Crystal & Space group & System & Method & Remark & Result & lab value \\
\hline
Nb₈Ir(110) surface & I4/mmm, #139 & 20.5 Å film & PET-OMAD-S (machine-learned potential) & - & surface formation energy 2.44 J m⁻² & - \\
SrBe₂P₂(100) surface & I4/mmm, #139 & 9.1 Å film & r²SCAN & - & surface formation energy 1.11 J m⁻² & - \\
Pd₂Al(001) surface & Pnma, #62 & 7.8 Å film & r2SCAN+rVV10 & - & DOS near EF (about ±0.2 eV) 0.344 states/eV per atom & - \\
Au₂Cu(010) surface & Pnma, #62 & 6.0 Å film & PBEsol & - & workfunction 5.10 eV & - \\
bismuth selenide iodide & P2₁/m, #11 & atomically thin sheet, 2 layers & TASK & - & electron affinity (EA) 3.96 eV & BiSeI (Pnma): electron affinity = 4.1 eV (film, UPS ionisation energy minus the measured optical gap) \\
AuAgSn₂ & P2₁/m, #11 & - & PET-OMat-S (machine-learned potential) & - & lowest q = 0 optical phonon frequency ν_opt (minus sign if imaginary) 33.64 cm^-1 & - \\
Y₃Al₂ & P4/mbm, #127 & neutral yttrium-site vacancy (4-fold site), 30-atom cell, Al-rich & PBEsol & - & formation energy E_f 1.64 eV & - \\
Ca₄Ag₂InGa(112̄0) surface & R3̄m, #166 & 13.0 Å film & HSE06 & doubtful: it includes the strain energy of another functional's geometry & surface formation energy 0.66 J m⁻² & - \\
BaRh₂B₂(101) surface & I4/mmm, #139 & 11.0 Å film & r2SCAN+SOC & - & DOS near EF (about ±0.2 eV) 0.436 states/eV per atom & - \\
Ir2InO6 & P-31m & - & PBEsol & doubtful: the cell is unstable against strain in DFT & C11 77.99 GPa; C12 299.8 GPa; C13 143.4 GPa; C33 171.6 GPa; C44 76.33 GPa & - \\
CsHO(100) surface & Pnma, #62 & 8.8 Å film & HSE06 & - & electron affinity (EA) 0.63 eV & - \\
Ta₂Fe₃Co & P6₃/mmc, #194 & - & MACE-MPA-0 (machine-learned potential) & - & bulk modulus B0 187 GPa & - \\
Ti₇Co₆(101̄1) surface & R3̄m, #166 & 12.5 Å film & MEAM (force field) & - & surface formation energy 2.76 J m⁻² & - \\
RbAgO₂(100) surface & Cmcm, #63 & 7.0 Å film & HISS & - & theoretical energy band gap 2.90 eV & - \\
SnPtS₂Se₂ & C2/m, #12 & - & PET-OMat-S+D3(BJ) (machine-learned potential) & doubtful: it relaxed to a cell whose proportions differ from the given one's by over 8% & lowest q = 0 optical phonon frequency ν_opt (minus sign if imaginary) 32.71 cm^-1 & - \\
AgAl & R3̄m, #166 & tin incorporated on the aluminum sublattice (next to 3 Ag and 9 Al), 1 in 16 & SevenNet-0 (machine-learned potential) & - & substitution energy 0.51 eV & - \\
CdZn₃O₄ & Pmn2₁, #31 & copper incorporated on the cadmium sublattice, 1 in 4 & LDA & doubtful: it includes the strain energy of another functional's geometry & substitution energy 1.98 eV & - \\
BaCaRh₂Ge₂ & P4mm, #99 & antimony incorporated on the germanium sublattice (site 2 of 2), 1 in 8 & HSE06 & doubtful: the average over energy may be far from the value at the Fermi level itself, and can even change the other way & DOS near EF (about ±0.4 eV) 0.380 states/eV per atom & - \\
Hf4Zr3N8 & C2/m & neutral B interstitial, 30-atom cell, from the pure elements & r2SCAN+SOC & doubtful: it includes the strain energy of another functional's geometry & formation energy E_f 2.64 eV & - \\
WNi₃Zn₂ & P4/mmm, #123 & - & r²SCAN & - & DOS near EF (about ±0.2 eV) 0.544 states/eV per atom & - \\
CaRu₆P₄ & P6̄m2, #187 & neutral phosphorus-site vacancy (9-fold site), 33-atom cell & PBEsol & - & DOS near EF (about ±0.4 eV) 0.765 states/eV per atom & - \\
Yb₂CN₂O₂ & P3̄m1, #164 & sulfur incorporated on the nitrogen sublattice, 1 in 8 & r2SCAN-L & - & DOS near EF (about ±0.4 eV) 0.297 states/eV per atom & - \\
TiSn₃SSe₇ & P3m1, #156 & nitrogen incorporated on the selenium sublattice (site 4 of 7), 1 in 28 & r2SCAN+rVV10 & - & length of lattice vector a 3.735 angstrom; unit-cell parameter c 24.54 angstrom; ⟨dNN⟩ (dopant site, 3-fold coordination) 2.224 angstrom; relative change in volume per atom -0.980 % & - \\
Cs₂TlSb & P2₁/m, #11 & - & PBEsol & - & bulk modulus B0 12 GPa & - \\
Ti3Ru2Pt & P4/mmm & (110) surface, 4.4 Å film & HSE06 & doubtful & DOS near EF (about ±0.2 eV) 0.510 states/eV per atom & - \\
Au₃Cu & R3̄m, #166 & - & HSEsol & - & DOS near EF (about ±0.2 eV) 0.234 states/eV per atom; average Fermi velocity 14.50 10⁵ m/s & - \\
La₂Cu₂O₅ & Pbam, #55 & molybdenum incorporated on the lanthanum sublattice, 1 in 8 & HISS & - & DOS near EF (about ±0.4 eV) 0.159 states/eV per atom & - \\
RuRhNi3 & Cm & - & PBEsol & - & enthalpy of formation 0.05 eV per atom & - \\
BaIr2Sn2 & Fddd & (010) surface, 8.6 Å film & r2SCAN+D3(BJ) & - & workfunction 3.65 eV & - \\
MgCdHgS3 & - & (010) film, about 8 Å thick ({100} on the underlying tetragonal axes), with Te for the outermost S & WC & - & electron affinity (EA) 3.76 eV & - \\
V₂CoAl & I4/mmm, #139 & neutral vanadium-site vacancy (next to 4 Al, 2 Co and 8 V), 32-atom cell & LDA & - & DOS near EF (about ±0.4 eV) 1.055 states/eV per atom; spin polarization near EF 0.00 %; total magnetization of the cell 1.49 μ_B; maximum spin magnetic moment on a single atom 0.188 μ_B & - \\
LaZn₄(100) surface & Cmcm, #63 & 12.5 Å film & r²SCAN & - & workfunction 3.75 eV & - \\